Computed values

With SevenNet-l3i5 (machine-learned potential), we obtain for CoGa₃ [P4₂/mnm] (+2% uniaxial strain along [100]) a V/N of 16.1 Å3/atom. In experiments on unstrained CoGa3 (P42/mnm), the volume is 15.33 Å³/atom (diffraction).
With PBE, we obtain for W3Mn [Pm-3n] (remark: doubtful) a V/N of 14.8 Å3/atom.
Calculations on TiAl₃ (titanium trialuminide) [I4/mmm] (on the lattice of ZrAl3) with PET-OMat-S (machine-learned potential) yield a C44 of 47.21 GPa, a Poisson's ratio from the Hill-averaged bulk and shear moduli of 0.204, a longitudinal sound velocity vl (polycrystalline) of 6.690 km s⁻¹, a polycrystalline shear wave velocity of 4.080 km s⁻¹ and a θD from elastic constants of 517.1 K.
Calculations on AlN (aluminum nitride) [P-6m2] with optB88-vdW yield a softest optical mode frequency at q = 0 (negative if unstable) of -212.7 cm-1.
Calculations on a sheet of Ge3Si3P4As2 (+4% biaxial strain in its plane) with r2SCAN+D3(BJ) (remark: doubtful) yield an ionization energy of 5.80 eV.
Calculations on BiTiO₃ [R3m] (at 2.5 GPa) with PBEsol yield a computed energy gap of 0.00 eV.
Calculations on ScTiC₂ [R-3m] (-2% uniaxial strain along [0001]) with PBEsol yield a V/N of 11.0 Å3/atom.
With r2SCAN, we obtain for Al₃NAs₂ [Imm2] a V/N of 17.8 Å3/atom.